First-principles data

formula, space group, case, method, remark, result, lab value
LaAg8Zn4, I4/mmm, "Mg substituting for Ag (12-fold site), 6.25% Mg", PBEsol, -, "near-Fermi-level density of states (DOS, window half-width ≈ 0.4 eV) 0.408 states/eV per atom", -
cubic Zr3Al2O, "P4132, #213", "(001) face, t_film = 5.5 Å", LDA, doubtful: it includes the strain energy of another functional's geometry, surface energy σ 2.09 J m⁻², -
orthorhombic Ni4Al, "Imma, #74", -, optPBE-vdW, -, magnetic moment 0.09 μB per atom, -
rhombohedral TlGaF6, "R-3, #148", "Ge on the Tl site (Ge_{Tl}), substitution level 1/4", MGGAC, doubtful, total spin moment m_s of the cell 0.386 Bohr magnetons; largest atomic spin magnetic moment 0.069 Bohr magnetons, -
rhombohedral sodium metathioborate, "R-3c, #167", "O on the S site (O_{S}) (2-fold site), substitution level 1/24", r²SCAN, -, substitution energy -3.00 eV, -
orthorhombic Ti3Ru, "Immm, #71", "(010) face, t_film = 4.4 Å", HSE06, doubtful: it includes the strain energy of another functional's geometry, surface energy σ 2.23 J m⁻², -
Ra2TeH2, I4/mmm, "(101) surface, 12.7 Å film", r²SCAN, -, E_vac − E_VBM 2.73 eV, -
B1 silver monochloride, -, "Te on the Cl site (Te_{Cl}), dopant: Te, 3.7%", r²SCAN, -, calculated largest E_g near the Fermi energy 1.008 eV; calculated HOMO-LUMO gap 0.000 eV, undoped AgCl (Fm-3m): band gap 3.0 eV
tetragonal ZrCr2Al4, "I4/mmm, #139", "(101) face, t_film = 7.9 Å", HSE06, doubtful: it includes the strain energy of another functional's geometry, surface energy σ 1.79 J m⁻², -
orthorhombic La3Zn2Ga, "Cmmm, #65", -, r2SCAN+SOC, -, "near-Fermi-level density of states (DOS, window half-width ≈ 0.4 eV) 0.896 states/eV per atom", -
beta-wolfram, -, -, r2SCAN-L, -, "near-Fermi-level density of states (DOS, window half-width ≈ 0.4 eV) 0.408 states/eV per atom", -
hexagonal NbCu2, "P63/mmc, #194", "(10-10) face, t_film = 8.4 Å", HSE06, -, electron work function 4.01 eV, -
Heusler MnRu2Sn, -, "(110) face, t_film = 4.3 Å", PBEsol, not the ground state, magnetic moment 0.58 μB per atom, -
monoclinic CsThS2F, "P21/m, #11", "(100) face, t_film = 7.9 Å", SCAN, doubtful: it includes the strain energy of another functional's geometry, surface energy σ 0.47 J m⁻², -
Y6In2N, Fm-3m, "(111) surface, 5.5 Å film", HSE06, -, "near-Fermi-level density of states (DOS, window half-width ≈ 0.2 eV) 1.069 states/eV per atom", -
Fr4ClBr3, Pm-3m, "neutral Br interstitial, 32-atom cell", PBEsol, -, total spin moment m_s of the cell 1 Bohr magnetons; largest atomic spin magnetic moment 0.427 Bohr magnetons, -
orthorhombic HgZnSeTe, "Pmn21, #31", -, Stillinger-Weber (force field), -, V/N 27.8 Å3/atom, -
paramontroseite vanadium(IV) oxide, "Pnma, #62", -, HSE06, doubtful, calculated band gap 0.83 eV, "VO2 (phase not stated): optical gap 0.6 eV (semiconducting low-temperature phase, approximate, gradual absorption edge, optical absorption)"
TaNi2Al, -, "(110) film, about 13 Å thick, with Pt for the outermost Ni", HSE06, -, "near-Fermi-level density of states (DOS, window half-width ≈ 0.2 eV) 0.321 states/eV per atom", -
monoclinic La4RhO7, "C2/m, #12", "neutral interstitial H (H_{i}), 36 atoms/cell", r2SCAN+D3(BJ)-ATM, -, "near-Fermi-level density of states (DOS, window half-width ≈ 0.4 eV) 0.177 states/eV per atom", -
trigonal MnNi3Ga2, "P-3m1, #164", -, r²SCAN, -, K_0 162 GPa, -
monoclinic Y2Zn5Si, "P21/m, #11", "Cu on the Zn site (Cu_{Zn}) (3-fold site), substitution level 1/20", PBEsol, -, "near-Fermi-level density of states (DOS, window half-width ≈ 0.4 eV) 0.391 states/eV per atom", -
tetragonal CdZn3S2Te2, "P-4m2, #115", "I on the Te site (I_{Te}), substitution level 1/8", r²SCAN, -, a-axis lattice constant 4.156 Å; lattice parameter c 11.87 Å; mean distance between the dopant and its 4 nearest neighbours 2.914 Å; ΔV/V (per-atom volumes) 1.795 %, -
tetragonal ZrPdIn2, "P4/mmm, #123", "neutral native In interstitial (In_{i}), 32 atoms per supercell, pure elements as reference", r2SCAN+SOC, -, E_form 4.53 eV, -
trigonal yttrium(III) fluoride, "P-3c1, #165", -, PBEsol, -, ΔE_f -4.13 eV/atom, "YF3 (orthorhombic, Pnma): formation enthalpy -410.7 kcal/mol (298 K)"
Nb3Ni, Pm-3n, "Pt substituting for Ni, 1 in 8", r²SCAN, -, "near-Fermi-level density of states (DOS, window half-width ≈ 0.4 eV) 1.078 states/eV per atom", -
cubic MgHf3N4, "Pm-3m, #221", "neutral vacancy on the N sublattice (V_{N}) (next to 6 Hf), 32 atoms/cell", r²SCAN, -, "near-Fermi-level density of states (DOS, window half-width ≈ 0.4 eV) 0.180 states/eV per atom", -
hexagonal Co2Pd, "P-62m, #189", "(10-10) face, t_film = 3.9 Å", HSEsol, "doubtful: the cells may be in different spin or electronic states, so their differences needn't come from the stated change", "near-Fermi-level density of states (DOS, window half-width ≈ 0.2 eV) 0.298 states/eV per atom; spin polarization around the Fermi energy -23.95 %; largest atomic spin magnetic moment 2.245 Bohr magnetons", -
tetragonal TaRu2In, "P4/mmm, #123", "Cd on the In site (Cd_{In}), substitution level 1/8", PET-OMAD-S (machine-learned potential), -, substitution energy 0.34 eV, -
rhombohedral zinc monoxide, "R3m, #160", "(11-20) face, t_film = 8.1 Å", PBEsol, -, E_vac − E_CBM 4.76 eV, ZnO (P63mc): electron affinity 4.38 eV ((11-20) face)
rhombohedral Li7TaO6, "R3, #146", "Mn on the Li site (Mn_{Li}) (site 1 of 3), substitution level 1/14", HSE06, doubtful: it includes the strain energy of another functional's geometry, substitution energy 3.28 eV, -
tetragonal MgY3Ir2, "P4/mmm, #123", "(110) face, t_film = 9.8 Å", PBEsol, -, electron work function 3.48 eV, -